Calculated properties

Co3FeSi2 [C2/m], ordered C2/m structure with 41% unlike-atom pairs
functional: PET-OMat-S (machine-learned potential)
volume per atom: 10.7 Å^3/atom

SrGaSiH [P3m1], -2.4% biaxial strain in the (10-10) plane
functional: PET-MAD-S 1.6+D3(BJ) (machine-learned potential)
volume per atom: 17.6 Å^3/atom
observed: unstrained SrGaSiH (P3m1): volume = 19.00 Å³/atom (diffraction)

CuAu2Pd5 [I4/mmm], ε_[100] = +2.25%, uniaxial
functional: WC
electronic DOS in a window of about ±0.2 eV centered on the Fermi energy: 1.105 states/eV per atom

Ag4Cu3Al [I4/mmm]
functional: r2SCAN+rVV10
electronic DOS in a window of about ±0.2 eV centered on the Fermi energy: 0.285 states/eV per atom

Cr2FeSrO8 [P-3m1], ε_[11-20] = +2%, uniaxial
functional: optB88-vdW+U
largest on-site spin moment: 3.673 μ_B

MgCu2SiS4 [Pmn21], +0.5% biaxial strain in the (001) plane
functional: SevenNet-l3i5 (machine-learned potential)
volume per atom: 19.1 Å^3/atom
observed: unstrained MgCu2SiS4 (Pmn21): volume = 18.83 Å³/atom (293 K, diffraction)

Be3MgGe4P8 [C2], (001)-plane biaxial strain: -1.5%
functional: HSE06
longest P bond length in the first coordination shell: 2.412 angstrom
strain perpendicular to the (001) plane: 0.831 %

Al2Cu4Ni [R-3m], ε_[11-20] = +2.4%, uniaxial
functional: r2SCAN+rVV10
electronic DOS in a window of about ±0.2 eV centered on the Fermi energy: 0.355 states/eV per atom
energy difference ΔE with respect to the unstrained lattice: 2.116 meV atom⁻¹
uniaxial normal stress (compression negative): 2.530 GPa

Pt5Fe [P4/mmm], FM configuration
functional: PBEsol
electronic DOS in a window of about ±0.4 eV centered on the Fermi energy: 1.220 states/eV per atom
spin polarization around the Fermi energy: -0.25 %
largest on-site spin moment: 2.869 μ_B

Ti2ZrBaO7 [C2]
functional: revTPSS
volume per atom: 15.5 Å^3/atom

Al7Lu3 [Cmmm]
functional: r2SCAN+SOC
formation energy: -0.31 eV atom⁻¹

PtAg3 [Pm-3m], +1.2% shear strain between [001] and [110]
functional: PBEsol
electronic DOS in a window of about ±0.2 eV centered on the Fermi energy: 0.296 states/eV per atom
mean magnitude of the group velocity on the Fermi surface: 8.214 10⁵ m/s
energy difference ΔE with respect to the unstrained lattice: 0.408 meV atom⁻¹
shear component of the stress tensor: 0.730 GPa